Simulation summary

r2SCAN+rVV10 predicts that In4As2Se3 [C2] has a calculated bandgap of 0.52 eV.

r²SCAN predicts that NbCrPt5 [P4/nmm] has a total magnetic moment per atom of 0.00 μB/atom.

r²SCAN predicts that Zr2Cr4Si5 [Ibam] has a total magnetic moment per atom of 0.00 μB/atom.

r²SCAN gives MgInO2 [Immm] a ρ of 5.42 g/cm^3, a decomposition energy ΔE_d (compound minus competing phases) of 164 meV atom⁻¹ and a cohesive energy of the solid of 4.54 eV atom⁻¹.

r²SCAN gives Ta3Fe6ZnGeSb [Imm2] an E_form of -0.02 eV atom⁻¹.

LDA predicts that ordered ThTe0.5S0.5 [P63/mmc] (compare: mixture) has a volume V calculated within the local density approximation (LDA) of 26.13 A^3/atom and a LDA formation energy of -1.546 eV atom⁻¹.

r2SCAN+DMFT at 600 K with a fixed double counting, paramagnetic gives Co2FeAl [Fm-3m] (double counting: fixed, bands: r2scan, kelvin: 600) a band gap of the paramagnetic state from DMFT of 0.0 eV, a largest screened local moment along one axis from paramagnetic DMFT of 2.54 μB and a maximum DMFT instantaneous local moment √⟨m_z²⟩ of 2.77 μB.

G0W0@HSE06 with spin-orbit coupling gives In2SnTe [I-42d] a signed inversion gap at the G0W0 level (negative when bands are inverted) of 0.15 eV, an energy margin of the topological classification (G0W0) of 0.15 eV and a persistent inversion energy in the single-shot GW approximation of 0.15 eV.

r2SCAN+rVV10 gives LiSrCuSnSe4 [I-4] a compression modulus of 41 GPa.

Experiment gives Ca3Al2Si3O12 (Ia-3d) a volume of 9.77 Å³/atom (100 K, diffraction). r²SCAN gives grossular garnet Ca3Al2Si3O12 a mean atomic volume of 10.4 A^3/atom.

r2SCAN+rVV10 predicts that WRh3As5 [Pm] has a mean atomic volume of 16.7 A^3/atom.

r²SCAN gives ordered In0.4Al0.6N [P21] a calculated bandgap of 2.43 eV.